First-principles data

cubic ordered Ga0.25Al0.75N in P-43m ((111)-plane biaxial strain: +1.5%) was studied in r²SCAN, where its elastic strain energy equals 7.085 meV atom⁻¹ and its average in-plane normal stress (+ tensile, − compressive) equals 7.181 GPa.
Within GFN1-xTB (tight binding), trigonal GeSi5C5Sn in P3m1 is found to have a calculated energy gap of 0.0 eV.
Rb3Cd2Cl7 in I4/mmm was studied in HSE06, where its lowest optical phonon frequency at Γ (imaginary shown as negative) equals 27.30 cm^-1.
ScInGa2N4 in C2/m was studied in HISS, where its V/N equals 10 A^3/atom.
rhombohedral BiK2CsF6 in R3 was studied in PBEsol, where its heat of formation equals -2.7 eV per atom.
Within rVV10, HfTeSe2S2 in P-1 is found to have a B0 of 34 GPa.
Ca3Hf2PbO9 in P-3m1 was studied in PBEsol0, where its calculated energy gap equals 5.4 eV.
Within PBEsol, monoclinic ZnNa2GeSeS3 in Cm is found to have a G_VRH of 14.33 GPa, a Young's modulus (Voigt–Reuss–Hill average) of 38.35 GPa, a ν (Hill average) of 0.339, an isotropic aggregate VP of 4.145 km/s and a polycrystalline shear wave velocity of 2.047 km/s.
Within PBEsol, K2HgBr2Cl2 in C2/m is found to have a CBM effective mass of 0.38 m₀.
Within r²SCAN, monoclinic Y2C3N6 in C2/m ((001)-plane biaxial strain: +1.2%) is found to have an elastic strain energy of 1.935 meV atom⁻¹ and an average in-plane normal stress (+ tensile, − compressive) of 1.988 GPa.
orthorhombic nickel monosilicide (NiSi) in Pmmn was studied in HSE06 (remark: without LO-TO splitting), where its highest Γ-point phonon frequency equals 358 cm^-1. Experimentally, NiSi (Pnma) has a highest zone-centre phonon of 398 cm⁻¹ (film, Raman scattering at room temperature).
Within r²SCAN, hexagonal molybdic oxide (MoO3) in P6_3 ((10-10)-plane biaxial strain: -2.4%) is found to have a lowest optical phonon frequency at Γ (imaginary shown as negative) of 161.5 cm^-1, a direction-averaged optical dielectric constant of 5.929 and a directionally averaged long-wavelength refractive index of 2.435. Experiment gives unstrained MoO3 (Pnma) an electronic permittivity of 5.31 and a refractive index of 2.3.